Simulation summary

compound & symmetry & system & method & atomic volume [Å³ per atom] & experimental value \\
\hline
Cu$_4$Ge$_4$Zr$_3$ & Immm, No. 71 & - & r2SCAN meta-GGA & 15.7 & - \\
Co$_2$InZr$_2$ & P4/mbm, No. 127 & - & r2SCAN meta-GGA & 17.4 & - \\
AuInSe$_3$Zn & Cm, No. 8 & - & r²SCAN+rVV10 & 25.6 & - \\
Ag$_2$BeSnTe$_4$ & I$\bar{4}$, No. 82 & - & r²SCAN+rVV10 & 29.9 & - \\
P$_3$Sr & C2/m, No. 12 & - & r2SCAN meta-GGA & 22.4 & - \\
Hf$_7$O$_{16}$Ti & F$\bar{4}$3m, No. 216 & non-spin-polarized & r²SCAN0 & 10.7 & - \\
As$_2$Ba$_2$MnO$_8$ & P2$_1$/c, No. 14 & - & r²SCAN+U & 16.2 & - \\
hR24-tungsten triboride & R$\bar{3}$m, No. 166 & - & r2SCAN meta-GGA & 9.1 & - \\
Au$_2$NbTa$_2$ & I4/mmm, No. 139 & - & r2SCAN meta-GGA & 17.6 & - \\
Fe$_7$LuO$_{32}$P$_8$ & P1, No. 1 & - & r²SCAN+U & 15.8 & - \\
Ga$_6$LiNi$_6$ & Immm, No. 71 & - & r2SCAN meta-GGA & 12.9 & - \\
CsHgBr2Cl & P4/mmm & - & r²SCAN+rVV10 & 32.6 & - \\
Bi$_3$O$_{32}$V$_{16}$ & P1, No. 1 & - & r²SCAN+U & 11.4 & - \\
O$_8$TaTi$_4$ & C2/m, No. 12 & - & r²SCAN+U+rVV10 & 12.0 & - \\
PtSnU & P$\bar{6}$2m, No. 189 & - & r2SCAN meta-GGA & 22.6 & PtSnU (F-43m): volume = 24.14 Å³/atom (diffraction) \\
CuSe$_2$Tl & I$\bar{4}$2d, No. 122 & - & r²SCAN+rVV10 & 25.2 & volume = 24.81 Å³/atom (diffraction) \\
spherocobaltite (cobalt carbonate) & - & - & r²SCAN+U & 9.4 & volume = 9.37 Å³/atom (diffraction) \\
S$_2$SeZn$_3$ & Imm2, No. 44 & - & r2SCAN meta-GGA & 20.6 & - \\
Ag$_2$CdGeSe$_3$Te & P1, No. 1 & - & r²SCAN+rVV10 & 26.9 & - \\
GaTiTaO6 & P42nm & - & r2SCAN meta-GGA & 10.7 & - \\
C$_4$ClO$_4$Re & P2$_1$/c, No. 14 & - & r²SCAN+rVV10 & 16.0 & volume = 17.21 Å³/atom (293 K, diffraction) \\
Al$_4$BaMg$_8$ & I4/mmm, No. 139 & - & revTPSS & 22.2 & - \\
Mg$_4$Se$_{15}$TeZn$_{12}$ & Cm, No. 8 & - & r²SCANh & 23.9 & - \\
GeMnO$_4$Zn & R$\bar{3}$, No. 148 & - & HSE06 hybrid DFT & 14.0 & - \\